Computed values

Sb2Se2Te in No. 160 (+3% (0001) biaxial strain) was studied in LDA, where its strain energy per atom equals 12.90 meV atom⁻¹ and its average of the two in-plane principal stresses (tension taken as positive) equals 2.391 GPa.
BaPbZr2O6 in Pmm2 (-3% biaxial strain in the (001) plane, other dimensions held) was studied in PBEsol (remark: without LO-TO splitting), where its top zone-centre optical mode equals 798 cm-1.
Within PBE, InN4Sc2Y in No. 139 (remark: without LO-TO splitting) is found to have a top zone-centre optical mode of 521 cm-1.
fluorite-type LaH2 in Fm-3m was studied in PBE, where its single-crystal elastic constant C44 equals 47.24 GPa, its Poisson's ratio (Hill) equals 0.271, its vL (polycrystal) equals 4.568 km s⁻¹, its vt (polycrystal) equals 2.562 km s⁻¹ and its θD from elastic constants equals 343.3 K. In experiments on it, the Debye temperature is 243 K.
Within LDA, Al2N4ScY in No. 123 (remark: doubtful: it includes the strain energy of another functional's geometry) is found to have an enthalpy of formation of -1.61 eV/atom.
Within PBE, bcc tungsten is found to have an atomic volume of 16.0 Å³/atom. Measurements on it find a volume of 15.85 Å³/atom (diffraction).
Hf2ZrVSi4 in Pmm2 was studied in PET-MAD-S 1.6 (machine-learned potential), where its atomic volume equals 16.7 Å³/atom.
Within PBEsol, AlCo2Mo in No. 123 (keeping the TiCo2Al lattice) is found to have a single-crystal elastic constant C44 of 113.0 GPa and a maximum site-projected spin moment of 1.115 μB.
Within PBEsol, Br5IRb2SnSr in No. 47 is found to have a directional harmonic mean hole mass ⟨1/mh*⟩⁻¹ of 0.174 m_e.
zinc-blende BeSe in F-43m was studied in PBEsol+D3, where its calculated minimum direct energy gap equals 4.393 eV. Measurements on it find a smallest direct gap of 5.5 eV (zincblende, direct gap at zone centre).
Within PBE0@PBE, BePS4Y3 in No. 215 is found to have a calculated minimum direct energy gap of 3.317 eV.
Within PBE, B6Sm4V3 in No. 166 is found to have a unit cell dimension a of 5.502 Å and a length of lattice vector c of 22.01 Å.
Al2C3Ta5 in No. 166 (keeping the Hf5Al2C3 lattice) was studied in PBE, where its calculated band gap equals 0.00 eV.
Within PET-OMat-S (machine-learned potential), Pb2SSe in No. 123 is found to have a B0 of 51 GPa.
zirconium diselenide (ZrSe2) in No. 29 was studied in LAK (remark: doubtful: it includes the strain energy of another functional's geometry), where its enthalpy of formation equals -1.32 eV/atom.
Within WC, rock-salt sodium hydride is found to have a calculated minimum direct energy gap of 4.567 eV.
Within PBE, zinc thioaluminate (ZnAl2S4) in No. 227 (remark: doubtful: the result may have an error that comes from the set-up or the analysis) is found to have a CBM effective mass of 0.35 m_e.
Within r2SCAN, B2 CuTi (initialized in the CsCl-type phase) (remark: doubtful) is found to have an electronic density of states near the Fermi level (within about 0.2 eV) of 0.547 states/eV per atom and a spin polarisation in the vicinity of the Fermi level of -15.77 %.
Ag4Sn in No. 68 was studied in PBE, where its atomic volume equals 21.1 Å³/atom.
Within PET-OMAD-S+D3(BJ) (machine-learned potential), Ga3AlN4 in Pm (+1.2% uniaxial strain along [010]) is found to have a strain energy per atom of 1.384 meV atom⁻¹ and a tension-positive uniaxial stress of 3.341 GPa.
MoS2TaTe2 in No. 187 (-1.6% [0001] uniaxial strain) was studied in vdW-DF-cx, where its electronic density of states near the Fermi level (within about 0.2 eV) equals 0.801 states/eV per atom, its strain energy per atom equals 1.381 meV atom⁻¹ and its tension-positive uniaxial stress equals -1.034 GPa.
Within PET-OMAD-S (machine-learned potential), Se6TeW in No. 148 is found to have a lowest optical phonon frequency at Γ (imaginary shown as negative) of 61.81 cm-1.
Within PBEsol, Na2BaNBr in P4/mmm (+3% biaxial strain in the (110) plane, other dimensions held) is found to have an electronic density of states near the Fermi level (within about 0.2 eV) of 0.306 states/eV per atom, a strain energy per atom of 9.334 meV atom⁻¹ and an average of the two in-plane principal stresses (tension taken as positive) of 1.966 GPa.
Within r2SCAN, CGeO4 in No. 5 (keeping the SiCO4 lattice) (remark: doubtful) is found to have a directional harmonic mean hole mass ⟨1/mh*⟩⁻¹ of 2.931 m_e.